Simulation summary

formula, space group, case, theory, remark, net magnetization [μB/atom], measured
wurtzite NiO, -, on the lattice of ZnO, r2SCAN, -, 1.00, -
Sr2CuTeO6, "I4/m, no. 87", +2.4% biaxial strain in the (001) plane, r2SCAN, -, 0.10, -
Cs4CuMnF8, I4/mcm, -, PBE+U, -, 0.43, -
CuMn2InTe4, "I-42m, no. 121", -, HSE06, -, 0.00, -
Rb2V2OF10, "P2/c, no. 13", -, PBE+U, -, 0.00, -
antiperovskite Mn3InC, "Pm-3m, no. 221", -, PW91, -, 1.15, -
Ca2TiCrO6, "P4/mmm, no. 123", -, HSE03, -, 0.20, -
β-FeB, Pnma, -1.5% biaxial strain in the (001) plane, PBEsol, -, 0.57, "unstrained FeB (FeB type, Pnma): saturation moment per atom = 0.56 μB (bulk magnetic measurements)"
tetragonal rutile VO2, -, -, vdW-DF-cx, -, 0.33, -
RuWO5, P4/nmm, -, vdW-DF-C09, -, 0.01, -
Bi2FeAlO6, "R3, no. 146", +2.25% shear strain between [1-100] and [0001], PBEsol, -, 0.50, -
Fe2Pt3, R-3m, -1.5% biaxial strain in the (0001) plane, optB88-vdW, -, 1.25, -
Fe3Si, "Fm-3m, no. 225", at 5 GPa, WC, -, 1.17, Fe3Si (Fm-3m) at ambient pressure: saturation moment per atom = 1.2 μB (saturation magnetization)
BaNi2As2O8, "R-3, no. 148", -, PBEsol, -, 0.00, -
SrPbCrNbO6, F-43m, -, HSE06, -, 0.30, -
Nb8MnOs6, "Cmm2, no. 35", -, PBE, -, 0.00, -
LaCrGe3, P63/mmc, -1% biaxial strain in the (0001) plane, PBEsol, -, 0.24, "unstrained LaCrGe3 (hexagonal, P63/mmc): saturation moment per atom = 0.25 μB"
TbAg2Ga, Fm-3m, "-2.4% uniaxial strain along [001], other dimensions held", PBEsol, -, 1.49, -
FeNi, "R-3m, no. 166", -, r2SCAN, -, 1.74, "Fe0.5Ni0.5 (alloy, Fm-3m): saturation moment per atom = 1.56 μB (single crystal, 300 K, disordered, volume magnetization)"
NiCu, "P4/mmm, no. 123", on the lattice of AuCu, MS2, -, 0.43, -
PbRuO3, R3m, -, WC, not the ground state, 0.29, -
MnFePt, Fmm2, "-4.5% uniaxial strain along [001], other dimensions held", PBE, -, 0.00, -
Sr2CoVO6, P4/mmm, at 8 GPa, LDA, doubtful, 0.16, -
CrTiHfN3, Imm2, -1% biaxial strain in the (001) plane, PBEsol, -, 0.33, -
TaCoSi, Pnma, -, PBE, -, 0.00, -
Cs4CrPtF12, "R-3m, no. 166", -, PBE, -, 0.11, -
NiAs-type CrAs, -, -, PBE, -, 1.25, "CrAs (zincblende, F-43m): saturation moment per atom = 1.5 μB (film, 300 K, epitaxial on GaAs(001), field in plane, SQUID magnetometry)"
Ba2Mn2Sb2O, "P63/mmc, no. 194", +1% biaxial strain in the (0001) plane, AM05, -, 1.37, -
L21 Ru2FeSn, -, -, AM05, -, 1.02, "saturation moment per atom = 0.825 μB (Heusler, 77 K, in a field of 7 kOe)"
TmHg, Pm-3m, -, r2SCAN, -, 0.78, -
YCrO3, Pnma, -, revTPSS, not the ground state, 0.60, -
CrFePtNi, "Pmm2, no. 25", -, r2SCAN, -, 0.01, -